Computed values

At the r²SCAN level, ordered AlAs0.8Sb0.2 (space group Imm2, no. 44) (under biaxial strain of +1.2% in the (001) plane) shows a mean atomic volume of 24.4 Å^3/atom.
According to r²SCAN, Pt3Ni (space group P4/mmm, no. 123) (uniaxial [001] strain of -0.8%) has a mean atomic volume of 14.2 Å^3/atom.
According to rev-vdW-DF2, InB3N3Sb (space group P3m1, no. 156) has a mean atomic volume of 10.6 Å^3/atom.
At the GGA-PBEsol level, PuAl3 (space group Pm-3m, no. 221) (remark: not the ground state) shows a mean atomic volume of 18.9 Å^3/atom.
According to GGA-PBEsol, V3IrNi3Si5 (space group R3m, no. 160) has a mean atomic volume of 13.8 Å^3/atom.
According to GGA-PBEsol, Zn6S2Se3Te (space group Pm) has a mean atomic volume of 22.2 Å^3/atom.
At the AM05 level, AgNi3Al4 (space group P4/mmm) shows a mean atomic volume of 12.8 Å^3/atom.
At the r2SCAN+D3(BJ) level, C2H12In2N2 (space group P21/c) shows a mean atomic volume of 10.7 Å^3/atom.
At the GGA-PBEsol level, Mo2Mn (space group I4/mmm, no. 139) (remark: not the ground state) shows a mean atomic volume of 13.9 Å^3/atom.
According to GGA-PBEsol, Ir7Sn (space group Fm-3m) (+1.6% uniaxial strain along [110]) has a mean atomic volume of 14.8 Å^3/atom.
At the MS0 level, CdGaAlSe3Te (space group P1, no. 1) shows a mean atomic volume of 28.1 Å^3/atom.
At the HSE level, U3Si2C2 (space group I4/mmm, no. 139) (remark: doubtful: it relaxed to a cell whose proportions differ from the given one's by over 8%) shows a mean atomic volume of 16.7 Å^3/atom.
At the GGA-PBEsol level, MgSn2HgSe4 (space group P2/m) shows a mean atomic volume of 24.1 Å^3/atom.
According to HISS, Mo3Zn (space group Pm-3n) has a mean atomic volume of 14.7 Å^3/atom.
At the rVV10 level, HfMo2Se2Te4 (space group P3m1, no. 156) shows a mean atomic volume of 26.9 Å^3/atom.
According to GGA-PBEsol, AgHgSI (space group Pmma, no. 51) (under biaxial strain of +1.6% in the (001) plane) (remark: doubtful: it relaxed to a cell whose proportions differ from the given one's by over 8%) has a mean atomic volume of 28.5 Å^3/atom. When unstrained AgHgSI (Pmma) is measured, the volume is 29.06 Å³/atom (diffraction).
At the GGA-PBEsol level, ZrMoSi (space group Pnma, no. 62) (under biaxial strain of +1.5% in the (001) plane) shows a mean atomic volume of 16.9 Å^3/atom.
At the HSE level, ZrNbPt12Sb2 (space group I4/mmm) shows a mean atomic volume of 16.2 Å^3/atom.
At the SevenNet-l3i5 (machine-learned potential) level, Co4Pd3Ni3 (space group P3m1, no. 156) (uniaxial [11-20] strain of -2%) shows a mean atomic volume of 12.4 Å^3/atom.
At the GGA-PBEsol level, Zr3GeO8 (space group I-42m, no. 121) (uniaxial [001] strain of -1.6%) shows a mean atomic volume of 10.7 Å^3/atom. Experiment gives unstrained Zr3GeO8 (I-42m) a volume of 10.91 Å³/atom (diffraction).
According to r²SCAN, MnFe2Ni (space group P4/mmm) (-0.8% biaxial strain in the (001) plane) (remark: doubtful) has a mean atomic volume of 12.1 Å^3/atom.
At the GGA-PBEsol level, MnCo2In3 (space group P4/mmm) shows a mean atomic volume of 15.2 Å^3/atom.
At the r²SCAN level, Hf5C4P (space group Immm, no. 71) shows a mean atomic volume of 13.6 Å^3/atom.
At the r²SCAN level, BaNiPb2 (space group Cmcm, no. 63) (uniaxial [100] strain of -1%) shows a mean atomic volume of 28.2 Å^3/atom.